Simulation summary

crystal, symmetry, system, measured, functional, remark, calculated band gap [eV]
Fe5Sn, "Cmmm, #65", -, -, DFT-HSE06, -, 0.00
Zr3S2Se4, "P-3m1, #164", -, -, rVV10, -, 0.25
D022 VPd3, -, +2% biaxial strain in the (001) plane, -, vdW-DF2, -, 0.00
NaYO2, "P63/mmc, #194", "+2% uniaxial strain along [11-20], other dimensions held", -, DSH, -, 6.95
Pb4HgS5, R-3m, -, -, revPBE0, -, 1.68
rock-salt SrSe, Fm-3m, -1.2% biaxial strain in the (001) plane, "unstrained SrSe (NaCl type, Fm-3m): optical gap = 3.73 eV (300 K, absorption edge)", DFT-r2SCAN, -, 2.59
ordered InAs0.8Sb0.2, "I-4m2, #119", "+2.4% uniaxial strain along [001], other dimensions held", -, HISS+SOC, -, 0.22
calcite CaCO3, R-3c, at 5 GPa, -, SCAN, -, 5.83
ordered Ga0.25Al0.75N, "R3m, #160", +1% biaxial strain in the (0001) plane, "Ga0.25Al0.75N (alloy, wurtzite, P63mc): band gap = 5.25 eV (film, 300 K, deep-UV photoluminescence)", RS-DDH, -, 4.76
W3Cu2Al3, "P3m1, #156", -, -, DFT-HSE06, -, 0.00
L10 VPt, -, -1% uniaxial strain along [001], -, DFT-HSE06, -, 0.00
InGa2P3, "I-4m2, #119", -1.2% biaxial strain in the (001) plane, -, DFT-HSE06, -, 2.11
MgCd4Se2Te3, R3m, at 6 GPa, -, DFT (LDA), -, 0.41
Ge4S2SeTe, "C2/m, #12", on the lattice of Sn4S2SeTe, -, DFT-HSE06, -, 0.64
MnFe5, "F-43m, #216", at 5 GPa, -, DFT-r2SCAN, -, 0.00
CsInBr3, "Imm2, #44", -3% biaxial strain in the (001) plane, -, DFT-HSE06, -, 3.58
LuCu2In, "Fm-3m, #225", on the lattice of LuAu2In, -, TM, -, 0.00
Sr2CaPbS4, "P2/m, #10", -, -, GLLB-SC, -, 4.13
GeSc4STe6, "P-3m1, #164", -, -, HISS+SOC, -, 0.70
MgAs3P, "Pc, #7", -, -, DFT-HSE06, -, 0.71
CaSc2In3, P2/m, -, -, HISS, -, 0.00
PdAgN2, "R-3m, #166", on the lattice of PdAgO2, -, DFT-PBEsol, -, 0.00
HfOSe, "P4/nmm, #129", on the lattice of HfOS, -, ωB97X, -, 5.76
InVSe2, "P-6m2, #187", +1.5% shear strain between [0001] and [1-100], -, SCAN, -, 0.00
CoGe, "Pnma, #62", -1% biaxial strain in the (010) plane, "unstrained CoGe (P213): band gap = 0 eV (metallic, no gap)", DFT-HSE06, -, 0.00
BeZnSeTe, "R3m, #160", -, -, PBEsol+D3, -, 1.34
AgMnO2, "C2/m, #12", -2% biaxial strain in the (100) plane, "unstrained AgMnO2 (C2/m): band gap = 1.43 eV (powder, indirect optical transition)", DFT-HSE06, not the ground state, 1.99
SrZn2Ag3, "P6/mmm, #191", on the lattice of SrMg2Ag3, -, HSEsol, -, 0.00
Si2CGe, "P63mc, #186", -2.25% biaxial strain in the (0001) plane, -, DFT-PBEsol, -, 0.00
Au2HgSiS3Te, "Cm, #8", -, -, SCAN+rVV10, -, 0.22
epsilon-FeSi, P213, +2% biaxial strain in the (001) plane, "unstrained FeSi (ε, B20, P213): band gap = 0.06 eV", DFT (LDA), doubtful: the gap is so narrow that the bands may be crossed or inverted, 0.09
CsRbLi2I4, "Imm2, #44", +2% biaxial strain in the (100) plane, -, DFT-HSE06, -, 4.62